HISS run on Al2NP (space group Pmn2_1, #31), fixed Ga2NP cell finished: calculated smallest valence-to-conduction band gap at the same k-point = 1.540 eV
HSE06 hybrid DFT run on Ba2Sr2P2O (space group I4/mmm, #139) finished: calculated smallest valence-to-conduction band gap at the same k-point = 1.255 eV
r²SCAN0 run on Cd3SSeTe (space group Imm2) finished: calculated smallest valence-to-conduction band gap at the same k-point = 2.291 eV
HISS+SOC run on Ga5AlPSb5 (space group P3m1, #156) (remark: doubtful: the gap is so narrow that the bands may be crossed or inverted) finished: calculated smallest valence-to-conduction band gap at the same k-point = 0.080 eV
HSE06 hybrid DFT run on AuNbF6 (space group Fm-3m, #225) finished: calculated smallest valence-to-conduction band gap at the same k-point = 4.206 eV
MS-PBEl run on Mg2Zn2S3Te (space group Amm2, #38) finished: calculated smallest valence-to-conduction band gap at the same k-point = 1.562 eV
r²SCAN+D4 run on xenotime-type LuPO4, uniaxial [001] strain of +3% finished: calculated smallest valence-to-conduction band gap at the same k-point = 6.754 eV [measured: unstrained LuPO4 (I41/amd): optical gap = 8.6 eV (host exciton creation energy)]
r2SCAN meta-GGA run on ordered Hf0.75Ti0.25O2 (space group Immm, #71), fixed Hf3SiO8 cell finished: calculated smallest valence-to-conduction band gap at the same k-point = 3.291 eV
SCAN0 run on Au2SiS3 (space group Cmc2_1, #36) finished: calculated smallest valence-to-conduction band gap at the same k-point = 3.375 eV
HSE06 hybrid DFT run on KLiO (space group P4/nmm, #129) finished: calculated smallest valence-to-conduction band gap at the same k-point = 4.923 eV
WC run on LiAuH2 (space group R-3m, #166), uniaxial [0001] strain of -1.5% (remark: doubtful: the gap is so narrow that the bands may be crossed or inverted) finished: calculated smallest valence-to-conduction band gap at the same k-point = 0.366 eV
DFT-LDA run on vacancy-ordered double perovskite Cs2ZrBr6 (space group Fm-3m, #225), fixed Rb2ZrBr6 cell finished: calculated smallest valence-to-conduction band gap at the same k-point = 2.632 eV [measured: Cs2ZrBr6 (Fm-3m): optical gap = 3.76 eV (nanostructure, UV-visible absorption onset)]
PBEsol0 run on BaSr4N2Se2 (space group C2/m, #12) finished: calculated smallest valence-to-conduction band gap at the same k-point = 2.467 eV, G_VRH = 23.11 GPa, VRH-averaged elastic modulus E = 59.96 GPa, isotropic Poisson ratio (VRH) = 0.297, polycrystalline longitudinal sound velocity = 4.126 km s⁻¹, aggregate shear-wave velocity VS = 2.216 km s⁻¹
PBEsol0 run on In5GaP5As (space group P3m1, #156), (11-20) plane strained biaxially by +2%, remaining dimensions unchanged finished: calculated smallest valence-to-conduction band gap at the same k-point = 1.237 eV
HSE06 hybrid DFT run on YGaAl2N4 (space group Pmm2, #25), fixed ScGaAl2N4 cell finished: calculated smallest valence-to-conduction band gap at the same k-point = 3.719 eV
DD-r²SCANH run on CuInSnTe3Se (space group P1, #1) finished: calculated smallest valence-to-conduction band gap at the same k-point = 0.990 eV